DFT results

Zr$_{2}$N$_{2}$Te (P$\bar{3}$m1), -0.75% uniaxial strain along [11-20] | HSE06 | computed band gap: 0.00 eV
YGaO$_{3}$ (Pm$\bar{3}$m), on the lattice of LaGaO3 | BEEF-vdW | hole mass (harmonic mean over directions): 0.841 m_e
ZrWCoSi$_{2}$ (I$\bar{4}$m2), +3% biaxial strain in the (001) plane, other dimensions held | r2SCAN | magnetic moment: 0.42 μB/atom
Fe2PtCo3Ir2 (Pmmm) | PBEsol+DMFT | largest lasting moment of a d shell in the paramagnet: 1.753 μB | largest instantaneous moment of a d shell: 2.370 μB | mass enhancement of the quasiparticles: 2.587
UPO (P4/nmm) | r2SCAN (remark: doubtful) | density of states within about 0.2 eV of the Fermi level: 0.641 states/eV per atom | spin polarisation near the Fermi level: 59.40 % | shear modulus (Hill average): 79.60 GPa | Young's modulus (Hill average): 197.5 GPa | elastic constant C11: 217.1 GPa | elastic constant C12: 78.90 GPa
Sc$_{2}$ZrPd (P4/mmm), +1% biaxial strain in the (001) plane | LAK | mean Fermi velocity: 3.108 10⁵ m/s
Co$_{2}$In$_{3}$MnS$_{8}$ (R$\bar{3}$m) | SevenNet-l3i5 (machine-learned potential) | shear modulus (Hill average): 21.24 GPa | Young's modulus (Hill average): 57.55 GPa | elastic constant C11: 96.41 GPa | elastic constant C12: 47.16 GPa | elastic constant C13: 49.75 GPa | elastic constant C33: 108.2 GPa
TaTi$_{4}$S$_{7}$Se$_{3}$ (P3m1) | rev-vdW-DF2 | volume: 19.6 Å³/atom
Zr$_{4}$NO (I4$_{1}$md), -1% uniaxial strain along [001] | PBEsol | computed band gap: 0.00 eV
Co$_{5}$CuP (P4/mmm) | SevenNet-l3i5 (machine-learned potential) | formation energy: -0.07 eV/atom
SnPb$_{5}$S$_{6}$ (P2/m) | PET-OMat-S (machine-learned potential) | volume: 26.7 Å³/atom
C$_{2}$H$_{4}$N$_{2}$Se$_{2}$ (P2$_{1}$/c) | LDA (remark: doubtful) | hole mass (harmonic mean over directions): 1.780 m_e
CrTeO6 (P4/mmm) | r2SCAN | volume: 12.5 Å³/atom
Fe$_{4}$CoPd$_{2}$Ni (I4/mmm), -1.2% biaxial strain in the (001) plane | PBEsol | volume: 11.9 Å³/atom
La$_{4}$PtO$_{8}$ (Cmmm), at 1.5 GPa | r²SCAN+D3(BJ)-ATM (remark: doubtful) | hole mass (harmonic mean over directions): 8.628 m_e
Zr$_{3}$IrPdIn$_{3}$ (P$\bar{6}$) | PBEsol | computed band gap: 0.00 eV
PdNi$_{4}$Cu$_{4}$In$_{3}$ (P3m1), at 9 GPa | PBEsol | volume: 12.7 Å³/atom
Mn$_{5}$ZnGa$_{4}$ (P4/mmm) | SOGGA11 (remark: doubtful: it includes the strain energy of another functional's geometry) | formation energy: -0.04 eV/atom
B$_{5}$N$_{2}$P$_{2}$Sb (R3m) | HSE06 | computed band gap: 0.00 eV
PdAs$_{2}$F$_{12}$ (P$\bar{1}$) | rev-vdW-DF2 | computed band gap: 0.58 eV
AlGa2 (I4/mmm) | HSE06 | computed band gap: 0.00 eV
Cu$_{2}$GeSeS$_{2}$ (Cc) | LDA | formation energy: -0.31 eV/atom
BaNiF$_{6}$ (barium hexafluoronickelate(IV)) (R$\bar{3}$m), +4.5% biaxial strain in the (0001) plane, other dimensions held | r2SCAN (remark: doubtful) | electron effective mass: 2.53 m_e
C$_{24}$H$_{18}$N$_{6}$ (P$\bar{1}$), +1.2% biaxial strain in the (010) plane | rVV10 | volume: 9.9 Å³/atom [experiment: unstrained C24H18N6 (P-1): volume 10.20 Å³/atom (298 K, diffraction)]
Sr3GeO (Pnma), -0.75% biaxial strain in the (001) plane | r2SCAN | volume: 25.6 Å³/atom [experiment: unstrained Sr3GeO (Pnma): volume 25.73 Å³/atom (diffraction)]
Mn2CoPtNi2 (P4mm) | PET-OMat-S (machine-learned potential) | lowest optical phonon at the zone centre (negative if imaginary): 99.03 cm⁻¹
AuInSn (P4mm), at 4 GPa | PBEsol | volume: 21.3 Å³/atom
Zr4Ni4LiAg (P4/mbm) | PET-OMat-S (machine-learned potential) | formation energy: -0.34 eV/atom
BaZrO3 (I4/mcm) | r2SCAN (remark: doubtful: two programs disagree under PBEsol) | elastic Debye temperature: 528.9 K [experiment: BaZrO3 (Pm-3m): Debye temperature 544 K (from elastic constants, ultrasonic pulse echo)]
BAl5N5Sb (P3m1) | r²SCAN+rVV10 | volume: 12.5 Å³/atom
HgCN2 (P21/c), -0.5% biaxial strain in the (001) plane | HSE06 | onset of strong absorption (10 per μm): 4.101 eV | reflectance at 589 nm: 13.92 % | refractive index at 589 nm: 2.190 | extinction coefficient at 589 nm: 0.000 | refractive index at 193 nm: 2.119 | extinction coefficient at 193 nm: 0.658
CsKInBi (R3m), at 0.5 GPa | PBEsol | volume: 40.8 Å³/atom